Computed values

When Ti₈CoPd₃ in P4/mmm, #123 is calculated with v2-sregTM, the computed bandgap energy is 0.00 eV.
When MgBe₄SSe₄ in R3m, #160 ((101̄0) biaxial strain, ε = +1%) is calculated with HSE06 hybrid DFT, the computed bandgap energy is 2.96 eV.
When GeSiO₄ in P4̄2₁m, #113 ((100) biaxial strain, ε = +0.8%) is calculated with PBEsol+D3(BJ), the computed bandgap energy is 2.82 eV.
In experiments on RbLuS2 (R-3m), the band gap is 4.0 eV (doped, band edge in photoluminescence excitation). When RbLuS₂ in P6₃/mmc, #194 is calculated with HSE06 hybrid DFT, the computed bandgap energy is 3.38 eV.
When ZrWCoSi₂ in I4̄m2, #119 ((001) biaxial strain, ε = -1.5%) is calculated with r2SCAN meta-GGA, the computed bandgap energy is 0.00 eV.
We ran r2SCAN meta-GGA on Co₄Pd₃Ni₃ in P3m1, #156 and found that its computed bandgap energy is 0.00 eV.
When Si₃N in Cmmm, #65 is calculated with HSEsol, the computed bandgap energy is 0.00 eV.
Experiment gives SnS0.75Se0.25 (alloy, orthorhombic, Pnma) a smallest direct gap of 1.2 eV (film, UV-Vis transmission). When Sn₄S₃Se in Amm2, #38 (3 GPa) is calculated with DFT-LDA, the computed bandgap energy is 0.00 eV.
We ran r2SCAN meta-GGA on Hg₅CrNi₂O₈ in P4/mmm, #123 and found that its computed bandgap energy is 0.00 eV.
When IrCoAl₂ in P4/mmm, #123 ((001) biaxial strain, ε = +3%) is calculated with HSEsol, the computed bandgap energy is 0.00 eV.
We ran r2SCAN+rVV10 on Mg₂CdI₆ in C2/m, #12 and found that its computed bandgap energy is 2.91 eV.
When Ni₃P₂ in P4̄m2, #115 (fixed Rh₃P₂ cell) is calculated with PBEsol+DMFT, the computed bandgap energy is 0.00 eV.
When BaSrRhH5 in Imm2 (+2.4% uniaxial strain along [100]) is calculated with DD-PBE0, the computed bandgap energy is 0.91 eV.
We ran AM05 on HfNbF6 in P4/mmm (P4/mmm order with 33% unlike pairs) and found that its computed bandgap energy is 0.00 eV.
As measured, YbAs (Fm-3m) has a band gap of 0 eV (a metal, no gap). When rock-salt YbAs is calculated with HISS, the computed bandgap energy is 0.00 eV.
We ran r2SCAN0 on Zr₃TiS₈ in R3̄m, #166 (2 GPa) and found that its computed bandgap energy is 1.95 eV.
We ran DFT-LDA on CrAl in Fd-3m (+3% biaxial strain in the (110) plane) and found that its computed bandgap energy is 0.00 eV.
We ran DFT (PBEsol) on Mn₃FeGe₂F₁₂ in C2, #5 and found that its computed bandgap energy is 0.17 eV.
We ran r2SCAN meta-GGA on SrCaS₂O₈ in R3̄, #148 and found that its computed bandgap energy is 6.97 eV.
When WMoSi₃C₅ in R3m, #160 ((0001) biaxial strain, ε = -3%) is calculated with MN15-L, the computed bandgap energy is 0.00 eV.
When Sb₇O₅F₁₁ in C2, #5 is calculated with DFT (PBEsol), the computed bandgap energy is 3.52 eV.
We ran HSE06 hybrid DFT on V₂Ga in Cmcm, #63 and found that its computed bandgap energy is 0.00 eV.
We ran DD-RSH-CAM on C₇H₅Br₂NO₂ in P1̄, #2 and found that its computed bandgap energy is 5.20 eV.
When Mn₄Fe₄Pt in I4/mmm, #139 is calculated with DFT (PBEsol), the computed bandgap energy is 0.00 eV.
When AlVNb₂O₈ in Cm, #8 (collinear AFM, moments changing sign from one (110) plane to the next) is calculated with HSE06 hybrid DFT, the computed bandgap energy is 2.99 eV.
We ran vdW-DF-C09 on Ir3CuAl3 in R3m and found that its computed bandgap energy is 0.00 eV.
When Rh₂Al₃In₃ in Pmc2₁, #26 (4 GPa) is calculated with v2-sregTM, the computed bandgap energy is 0.00 eV.
We ran HSE06 hybrid DFT on CrMn₃P₄ in Pm, #6 and found that its computed bandgap energy is 0.00 eV.
We ran DFT-LDA on Mg₄Ag₂Au₄InGa in P2/m, #10 and found that its computed bandgap energy is 0.00 eV.
We ran DFT (PBEsol) on Sr2NiPdSe4 in C2/m and found that its computed bandgap energy is 0.00 eV.
When Ti₃Nb₃Pd₂ in R32, #155 is calculated with HSE06 hybrid DFT, the computed bandgap energy is 0.00 eV.
We ran GW (G₀W₀@HSE06) on SbNS₂Cl₆ in Immm, #71 and found that its computed bandgap energy is 4.67 eV.